Computed values

## NbCuNi (space group Imma), 1 + 1 superlattice
SevenNet-l3i5 (machine-learned potential) results
ΔH_f: -0.07 eV/atom

## Zr2TaAu (space group No. 123)
vdW-DF3-opt1 results
remark: doubtful: it includes the strain energy of another functional's geometry
ΔH_f: -0.27 eV/atom

## Ti6WIr5 (space group No. 65)
r2SCAN results
ΔH_f: -0.83 eV/atom

## cubic BaZrO3 (space group Pm-3m)
SCAN+rVV10 results
ΔH_f: -3.74 eV/atom
measured: formation enthalpy = -1780 kJ/mol (298 K, Barin's thermochemical tables)

## MoPtPd (space group No. 44)
MACE-MPA-0 (machine-learned potential) results
ΔH_f: -0.27 eV/atom

## NbRu3 (space group No. 194)
WC results
remark: doubtful: it includes the strain energy of another functional's geometry
ΔH_f: -0.13 eV/atom

## MnPtSe2S2 (space group No. 8), 1 + 1 superlattice
LDA results
remark: doubtful: it relaxed to a cell whose proportions differ from the given one's by over 8%
ΔH_f: -0.45 eV/atom

## YNi4In (space group No. 216)
vdW-DF-cx results
remark: doubtful: it includes the strain energy of another functional's geometry
ΔH_f: -0.42 eV/atom

## AgPtCu2 (space group P2/m), 1 + 1 superlattice
PBEsol results
ΔH_f: 0.00 eV/atom

## HfZrI4Cl2 (space group C2), 1 + 1 superlattice
optPBE-vdW results
remark: doubtful: it includes the strain energy of another functional's geometry
ΔH_f: -1.49 eV/atom

## MnCoPtAl (space group No. 216)
PBEsol results
ΔH_f: -0.52 eV/atom

## Ir2SnGe (space group No. 187), 3 + 3 superlattice
PET-OMat-S (machine-learned potential) results
ΔH_f: -0.21 eV/atom